Computed values

We ran PBEsol on rhombohedral CsLiTaNbO6 (R3m, No. 160) and found that its transverse speed of sound in a polycrystal is 2.161 km/s and its elastic Debye temperature is 305.7 K. We ran PBEsol on LiCrS2 (C2/m) and found that its transverse speed of sound in a polycrystal is 3.631 km/s and its elastic Debye temperature is 486.2 K. We ran LDA on orthorhombic TiNbSi2 (Pmmm, No. 47) and found that its transverse speed of sound in a polycrystal is 3.418 km/s and its elastic Debye temperature is 466.7 K. When monoclinic sodium bismuthate (NaBiO3) (C2/m, No. 12) is calculated with PBEsol, the transverse speed of sound in a polycrystal is 1.977 km/s and the elastic Debye temperature is 265.5 K. We ran MACE-MPA-0 (machine-learned potential) on NbMo (R-3m) and found that its transverse speed of sound in a polycrystal is 2.790 km/s and its elastic Debye temperature is 365.6 K. As measured, Nb0.5Mo0.5 (alloy, bcc, Im-3m) has a Debye temperature of 380 K (calorimetric). When orthorhombic NbW2 (Fmmm, No. 69) is calculated with PBE, the transverse speed of sound in a polycrystal is 2.677 km/s and the elastic Debye temperature is 349.1 K. We ran PBE on orthorhombic ZrWC2 (Pmm2, No. 25) and found that its transverse speed of sound in a polycrystal is 3.011 km/s and its elastic Debye temperature is 440.1 K. When monoclinic Pd2HgAg (C2/m, No. 12) is calculated with PBE, the transverse speed of sound in a polycrystal is 1.599 km/s and the elastic Debye temperature is 207.9 K. We ran r2SCAN on Ga2AlSb3 (I-4m2) and found that its transverse speed of sound in a polycrystal is 2.587 km/s and its elastic Debye temperature is 277.9 K. When monoclinic Y6AlN7 (C2/m, No. 12) is calculated with PBE, the transverse speed of sound in a polycrystal is 4.333 km/s and the elastic Debye temperature is 592.5 K. We ran r2SCAN on nickel (Ni) (relaxed from Fmmm) and found that its transverse speed of sound in a polycrystal is 3.396 km/s and its elastic Debye temperature is 515.4 K. As measured, it has a transverse speed of sound of 2990 m/s and a Debye temperature of 375 K (fcc). When orthorhombic MnFePtNi5 (Immm, No. 71) is calculated with MACE-MPA-0 (machine-learned potential), the transverse speed of sound in a polycrystal is 3.073 km/s and the elastic Debye temperature is 446.0 K. We ran LDA on cubic silicon (Si) (Ia-3, No. 206) and found that its transverse speed of sound in a polycrystal is 4.923 km/s and its elastic Debye temperature is 621.7 K. When Si (Ia-3) is measured, the Debye temperature is 517 K (polycrystal, calorimetric, low-temperature heat capacity). When Si (Fd-3m) is measured, the transverse speed of sound is 5.34 km/s. We ran rev-vdW-DF2 on cubic copper monotelluride (CuTe) (Fm-3m, No. 225) and found that its transverse speed of sound in a polycrystal is 1.743 km/s and its elastic Debye temperature is 213.8 K. We ran PBEsol on tetragonal Ba3ZrSn2O9 (P4/mmm, No. 123) and found that its transverse speed of sound in a polycrystal is 3.747 km/s and its elastic Debye temperature is 510.8 K. We ran SevenNet-0 (machine-learned potential) on In3AlO6 (R32) (R3 order with 38% unlike pairs) and found that its transverse speed of sound in a polycrystal is 3.090 km/s and its elastic Debye temperature is 449.9 K. When 4H-germanium carbide (P63mc, No. 186) (P63mc (form 2) before relaxation) is calculated with PET-MAD-S 1.6+D3(BJ) (machine-learned potential), the transverse speed of sound in a polycrystal is 5.024 km/s and the elastic Debye temperature is 723.7 K. When LuScTi2O7 (C2/c) is calculated with SevenNet-l3i5 (machine-learned potential), the transverse speed of sound in a polycrystal is 3.083 km/s and the elastic Debye temperature is 429.1 K. When monoclinic SnSiO4 (C2, No. 5) is calculated with PBE, the transverse speed of sound in a polycrystal is 2.218 km/s and the elastic Debye temperature is 277.8 K. When triclinic KNaGa2O4 (P1, No. 1) is calculated with SevenNet-0 (machine-learned potential), the transverse speed of sound in a polycrystal is 3.241 km/s and the elastic Debye temperature is 473.5 K. When trigonal Al3PAsSb (P3m1, No. 156) is calculated with LDA, the transverse speed of sound in a polycrystal is 3.314 km/s and the elastic Debye temperature is 383.3 K. We ran PBEsol on monoclinic Hf2SnGeO8 (P2/m, No. 10) and found that its transverse speed of sound in a polycrystal is 3.589 km/s and its elastic Debye temperature is 526.6 K. We ran PET-OMAD-S (machine-learned potential) on hexagonal SiSn (P63mc, No. 186) and found that its transverse speed of sound in a polycrystal is 2.541 km/s and its elastic Debye temperature is 281.5 K. When Ag3As (Pm-3m) is calculated with PBEsol, the transverse speed of sound in a polycrystal is 1.738 km/s and the elastic Debye temperature is 227.1 K.